| crystal | space group | functional | remark | result | measured |
|---|---|---|---|---|---|
| TiB | Pnma | revPBE+D3 | - | heat of formation -0.94 eV/atom | formation enthalpy -38.3 kcal/mol (298 K, high-temperature equilibrium) |
| marcasite-type As2Ru | Pnnm | HSE06 hybrid DFT | - | calculated bandgap energy 0.96 eV | band gap 0.8 eV |
| spinel Co2O4Zn | - | LAK | without LO-TO splitting | highest optical phonon frequency at Γ 713 cm-1 | Co2O4Zn (spinel, Fd-3m): highest zone-centre phonon 686.31 cm⁻¹ (A1g, Raman-active modes only, cation-disordered electrodeposited film) |
| zircon-type EuO4V | - | optB88-vdW | - | V/N 14.2 Å^3/atom | - |
| wolframite-type FeO4W | - | PET-OMATPES (a learned potential that was trained on r²SCAN), at its own relaxed structure and not DFT's | - | heat of formation -2.01 eV/atom | formation enthalpy -1155 kJ/mol (298 K) |
| cubic AlSb | - | r²SCANh | - | unit-cell parameter a 6.165 Å | a = 6.136 Å (sphalerite, 298 K) |
| delta-Er2S3 | P21/m | PBE+D3 | - | unit-cell parameter a 10.023 Å; lattice constant b 3.939 Å; unit-cell edge length c 17.337 Å; lattice angle β 98.67 ° | - |
| TmPO4 | I41/amd | DFT (PBE) | - | V/N 11.8 Å^3/atom | volume 11.62 Å³/atom (diffraction) |
| chalcostibite CuS2Sb | - | revPBE | without LO-TO splitting | highest optical phonon frequency at Γ 313 cm-1 | CuS2Sb (orthorhombic chalcostibite, Pnma): highest zone-centre phonon 332 cm⁻¹ (film, Raman spectroscopy) |
| zinc-blende BeSe | F-43m | LAK | - | V/N 17.6 Å^3/atom | - |
| calciotantite (CaO11Ta4) | - | revPBE+D3 | - | unit-cell parameter a 6.245 Å; unit-cell edge length c 12.316 Å | a = 6.217, c = 12.271 Å (diffraction) |
| Cs2Hg3S4 | Ibam | r²SCAN0 | - | calculated minimum direct energy gap 3.82 eV | band gap 2.81 eV (direct) |